[DFT-HSE06] Ta2Re (I4/mmm, no. 139), keeping the Ta2Cr lattice: incompressibility = 333 GPa
[DFT-r2SCAN] TiSn2 (Fddd, no. 70): incompressibility = 71 GPa
[SevenNet-l3i5 (machine-learned potential)] Co2Cu7 (P-31m, no. 162): incompressibility = 192 GPa
[DFT-PBEsol] rock-salt AlSb (Fm-3m): incompressibility = 68 GPa; vs lab value: AlSb (zincblende, F-43m): bulk modulus = 58 GPa
[DFT-PBEsol] Ag6CdGa (P4/mmm, no. 123): incompressibility = 110 GPa
[PET-OMat-S (machine-learned potential)] LaFeO3 (Imma, no. 74): incompressibility = 154 GPa; vs lab value: LaFeO3 (Pnma): bulk modulus = 172 GPa (high-pressure diffraction)
[PET-OMAD-S (machine-learned potential)] Ti5Ru3 (P4/mmm, no. 123): incompressibility = 167 GPa
[DFT-PBEsol] InPS2Se2 (P1, no. 1): incompressibility = 20 GPa
[DFT-PBEsol] TiSi (Cmmm, no. 65): incompressibility = 145 GPa
[MACE-MPA-0 (machine-learned potential)] Pb3S2Br2 (C2/m, no. 12): incompressibility = 14 GPa
[PET-OMat-S (machine-learned potential)] SrCa3S4 (Cmmm): incompressibility = 55 GPa
[EAM (force field)] Ag4Au5Pd (P2/m, no. 10): incompressibility = 144 GPa
[MACE-MPA-0 (machine-learned potential)] La2Co3Ga (R-3m, no. 166): incompressibility = 93 GPa
[MACE-MPA-0 (machine-learned potential)] FeCoSi (P6_3/mmc, no. 194): incompressibility = 217 GPa
[DFT-PBEsol] Ir7In (Fm-3m): incompressibility = 335 GPa
[DFT-PBEsol] LiIn3 (Pm-3m, no. 221): incompressibility = 42 GPa
[DFT-r2SCAN] Co2LiSi (Fm-3m, no. 225): incompressibility = 192 GPa
[WC] Pb3CaO4 (Cmmm, no. 65): incompressibility = 103 GPa
[MACE-MPA-0 (machine-learned potential)] NbMo4 (C2/m, no. 12): incompressibility = 299 GPa
[PET-OMat-S (machine-learned potential)] B3NP2 (P3m1): incompressibility = 187 GPa
[DFT-HSE06] NiCu2Al4 (Cmmm, no. 65): incompressibility = 124 GPa
[PET-OMat-S (machine-learned potential)] V2CoMg (F-43m, no. 216): incompressibility = 127 GPa
[DFT-r2SCAN] PtHgF6 (R-3, no. 148), keeping the NiHgF6 lattice: incompressibility = 84 GPa
[DFT (LDA)] MnTe (F-43m) (remark: not the ground state): incompressibility = 32 GPa; vs lab value: MnTe (F-43m): bulk modulus = 37 GPa (film, from Brillouin-scattering elastic constants)
[MACE-MPA-0 (machine-learned potential)] KLiAuAs (R3m, no. 160): incompressibility = 30 GPa
[PET-OMAD-S (machine-learned potential)] NbV2Ge2Si4 (Fmm2, no. 42): incompressibility = 160 GPa
[SOGGA] Pb2LaBiO6 (C2/m, no. 12): incompressibility = 85 GPa
[HSE06+D3] TePCl (P3m1, no. 156): incompressibility = 29 GPa
[MACE-MPA-0 (machine-learned potential)] Zr3PtNiCuAl3 (P-6, no. 174): incompressibility = 130 GPa
[DFT-r2SCAN] LaCoSn (P4/nmm, no. 129) (remark: doubtful): incompressibility = 59 GPa
[PET-OMAD-S (machine-learned potential)] GaAlPSb (P-4m2, no. 115): incompressibility = 63 GPa
[DFT-PBEsol] zinc-blende GaSb (F-43m): incompressibility = 53 GPa; vs lab value: bulk modulus = 57.8 GPa (zincblende)